SevenNet-l3i5 (machine-learned potential) gives Nb2CoRh [C2/m] a highest zone-centre vibration of the computed cell of 193.9 cm⁻¹.

GGA-PBEsol gives the (11-20) surface of La2Pd2SiAs [P-6m2] (10.7 Å film) a work function of 3.77 eV.

GGA-PBEsol gives Sc_Ti (site 4 of 5) in rhombohedral Nb3Ti5C8 [No. 160] (20% Sc) a density of states within about 0.4 eV of the Fermi level of 0.270 states/eV per atom.

HSE gives triclinic ordered NaInAs0.75P0.25 [No. 1] a shear modulus (Hill average) of 15.24 GPa, a Young's modulus (Hill average) of 39.44 GPa, an energy of mixing from NaInP and NaInAs in the C2/m structure of 1.141 meV/atom, a Poisson's ratio (Hill average) of 0.294, a longitudinal speed of sound in a polycrystal of 3.530 km/s and a transverse speed of sound in a polycrystal of 1.906 km/s.

GGA-PBEsol gives Sb_As in tetragonal ordered ScP0.5As0.5 [No. 123] (1 in 8) a density of states within about 0.4 eV of the Fermi level of 0.154 states/eV per atom.

GGA-PBEsol predicts that neutral Mn_Zn in hexagonal Mn2ZnC [No. 194] (32-atom cell) (remark: doubtful: the result may have an error that comes from the set-up or the analysis) has a largest spin moment on one atom of 3.342 μB.

r²SCAN gives neutral Nb_Ta (site 2 of 2) in monoclinic Ta2NbWSi8 [No. 10] (24-atom cell, from the pure elements) a defect formation energy of -0.15 eV.

WC predicts that monoclinic Nb2WMo6 [No. 12] has a density of states within about 0.2 eV of the Fermi level of 0.530 states/eV per atom.

r²SCAN predicts that In_Mg in orthorhombic CaMg2Ir [No. 63] (1 in 16) has a lattice constant a of 4.250 Å, a lattice constant b of 10.36 Å, a lattice constant c of 8.017 Å, a mean distance from the doped site to its 12 nearest neighbours of 3.143 Å and a change in volume per atom of 0.150 %.

MS2 gives Bi_Mg (site 2 of 3) in monoclinic Mg3Cd3SSe5 [No. 8] (1 in 9) a net spin moment of the cell of 1 μB and a largest spin moment on one atom of 0.451 μB.

r²SCAN predicts that a (110)-oriented surface of cubic KSrRhH6 [No. 216] (8.1 Å film) has an electron affinity of 1.91 eV.

r²SCAN predicts that tetragonal BaMn2Bi2 [No. 139] (remark: not the ground state) has a lattice constant a of 4.595 Å and a lattice constant c of 14.48 Å. As measured, it has a = 4.49, c = 14.687 Å (ThCr2Si2-type tetragonal, 300 K, powder XRD).

optB88-vdW gives tetragonal Y3Ag2Al [No. 123] a density of states within about 0.4 eV of the Fermi level of 0.777 states/eV per atom.

HSE gives a (11-20)-oriented surface of trigonal ordered Hg0.5Zn0.5Se0.25Te0.75 [No. 156] (8.7 Å film) a calculated smallest direct gap of 1.864 eV.

GGA-PBEsol predicts that Hf_Zr in cubic Sr2ZrAlO6 [No. 225] (1 in 4) has a substitution energy of -0.24 eV.

GGA-PBEsol predicts that neutral V_Si (site 1 of 4) in monoclinic Ge5Si2 [No. 8] (42-atom cell) has a calculated gap between filled and empty levels of 0.000 eV.